Computed values

According to optPBE-vdW, chalcopyrite silver aluminum disulfide has a formation energy per atom of -0.91 eV/atom. At the vdW-DF3-opt2 level, tetragonal InZn<sub>2</sub>AgSe<sub>4</sub> [I-42m, no. 121] (remark: doubtful: it includes the strain energy of another functional's geometry) shows a formation energy per atom of -0.50 eV/atom. According to HISS, cubic MoWNbTa [F-43m, no. 216] has a computed energy band gap of 0.00 eV. At the r2SCAN+D4 level, hexagonal Mg<sub>2</sub>Ba<sub>2</sub>P<sub>2</sub>O [P6<sub>3</sub>/mmc, no. 194] shows a computed minimum vertical band gap of 1.763 eV. At the LDA level, monoclinic CdZn<sub>3</sub>Ca<sub>2</sub>Se<sub>2</sub>Te<sub>4</sub> [C2, no. 5] (remark: doubtful: it includes the strain energy of another functional's geometry) shows a formation energy per atom of -0.74 eV/atom. According to vdW-DF3-opt2, Y2ScInN4 [Pmmm] has a lowest Γ-point phonon frequency excluding acoustic modes (imaginary reported as negative) of 77.98 cm^-1. According to HISS+SOC, orthorhombic Al<sub>4</sub>NP<sub>2</sub>As [Pmm2, no. 25] (+1% uniaxial strain along [001], other dimensions held) has a computed minimum vertical band gap of 1.813 eV. According to PBEsol, monoclinic molybdic oxide (MoO<sub>3</sub>) [Cc, no. 9] has a volume per atom of 13.9 Å3/atom. Experiment gives MoO3 (Pnma) a volume of 12.69 Å³/atom (diffraction). At the PBEsol level, orthorhombic AgSi<sub>2</sub>P<sub>3</sub> [Imm2, no. 44] shows a formation energy per atom of -0.13 eV/atom. According to PET-OMat-S (machine-learned potential), rhombohedral Zn<sub>8</sub>S<sub>6</sub>SeTe [R3m, no. 160] has a Hill shear modulus of 29.54 GPa, a Young's modulus E in the Hill approximation of 76.41 GPa, a second-order elastic constant C<sub>11</sub> of 105.7 GPa, a second-order elastic constant C<sub>12</sub> of 39.26 GPa, a second-order elastic constant C<sub>13</sub> of 36.00 GPa and a second-order elastic constant C<sub>33</sub> of 120.9 GPa. According to PBEsol, alpha-zinc pyrovanadate (+3% biaxial strain in the (001) plane) has a static ε<sub>r</sub> of 10.5. Experimentally, unstrained Zn2V2O7 (C2/c) has a static permittivity of 9.67 (polycrystal, microwave dielectric measurement). According to PBEsol, rhombohedral Sn<sub>2</sub>ZnMgO<sub>6</sub> [R3, no. 146] has a K<sub>0</sub> of 156 GPa. According to MACE-MPA-0 (machine-learned potential), PbMg3TeSSe2 [Cm] has a volume per atom of 30.2 Å3/atom. According to PBEsol, cubic Li<sub>7</sub>Ni [Fm-3m, no. 225] has a density of states within about 0.2 eV of the Fermi energy of 0.436 states/eV per atom, a Hill shear modulus of 8.94 GPa, a Young's modulus E in the Hill approximation of 23.65 GPa, a second-order elastic constant C<sub>11</sub> of 27.39 GPa, a second-order elastic constant C<sub>12</sub> of 19.72 GPa and a second-order elastic constant C<sub>44</sub> of 15.57 GPa. According to DD-r2SCANH, triclinic ordered Si<sub>0.5</sub>Ge<sub>0.5</sub>O<sub>2</sub> [P1, no. 1] has a computed energy band gap of 9.44 eV. According to HSE12, VOCl [Pmmn] has a computed energy band gap of 3.27 eV. As measured, it has a band gap of 2.0 eV (bulk). At the HSEsol+SOC level, monoclinic SnHf<sub>2</sub>S<sub>6</sub> [C2/m, no. 12] shows a computed energy band gap of 1.43 eV. At the HISS level, trigonal Ga<sub>4</sub>NP<sub>2</sub>Sb [P3m1, no. 156] (-2% uniaxial strain along [1-100]) shows a computed energy band gap of 0.00 eV. At the PBEsol level, tetragonal AuCuCs<sub>2</sub>Cl<sub>6</sub> [I4/mmm, no. 139] shows a second-order elastic constant C<sub>33</sub> of 32.46 GPa, a second-order elastic constant C<sub>44</sub> of 8.13 GPa, a Poisson's ratio (Hill) of 0.271, a longitudinal sound speed in the polycrystalline material of 2.567 km s⁻¹, a speed of sound (shear waves, polycrystal) of 1.440 km s⁻¹ and an elastic-constant Debye temperature T<sub>D</sub> of 158.9 K. At the r²SCAN level, cubic Zr<sub>2</sub>Lu<sub>2</sub>S<sub>7</sub> [Fd-3m, no. 227] (remark: doubtful) shows a harmonic mean of the directional hole effective masses of 0.501 m₀. At the MACE-MPA-0 (machine-learned potential) level, cubic CoLa<sub>3</sub>Sb [Pm-3m, no. 221] shows a lowest Γ-point phonon frequency excluding acoustic modes (imaginary reported as negative) of 46.95 cm^-1. At the HSE06 level, tetragonal Al<sub>2</sub>Ag<sub>2</sub>La [I4/mmm, no. 139] shows a K<sub>0</sub> of 77 GPa. At the r²SCAN level, trigonal Sn<sub>2</sub>CaTe<sub>3</sub> [P-3m1, no. 164] shows a computed energy band gap of 0.81 eV. At the r²SCAN level, In2GaAsSb2 [P-4m2] shows a formation energy per atom of -0.27 eV/atom. According to PET-MAD-S 1.6 (machine-learned potential), In6P2As3Sb [P3m1] has a volume per atom of 28.5 Å3/atom. At the r²SCAN level, cubic GaFe<sub>2</sub>Zr [Fm-3m, no. 225] shows a lowest Γ-point phonon frequency excluding acoustic modes (imaginary reported as negative) of 97.43 cm^-1. According to r²SCAN, MnFe2ZnN [P4/mmm] (remark: without LO-TO splitting) has a maximum zone-center phonon frequency (no LO-TO splitting) of 718 cm^-1. According to r2SCAN+rVV10, trigonal Zr<sub>3</sub>S<sub>4</sub>Te<sub>2</sub> [P-3m1, no. 164] has an a of 3.768 Å, a c-axis lattice parameter of 18.65 Å, a density of 4.757 g/cm3, a mean nearest-neighbour (NN) spacing of 2.640 Å, a shortest Te nearest-neighbour distance of 2.907 Å and a d<sub>max</sub> from Te to its first coordination shell of 2.907 Å. According to MEAM (force field), D022 VPd3 [I4/mmm] (-1% biaxial strain in the (001) plane) has a lowest Γ-point phonon frequency excluding acoustic modes (imaginary reported as negative) of 158.9 cm^-1. At the LAK level, W6SiAs [Pm-3] shows a formation energy per atom of 0.26 eV/atom. According to optB88-vdW, orthorhombic GaNi<sub>4</sub>Sc [Cmmm, no. 65] has a density of states within about 0.2 eV of the Fermi energy of 0.635 states/eV per atom. According to PBEsol, orthorhombic CoTaNb [Imma, no. 74] has a K<sub>0</sub> of 219 GPa.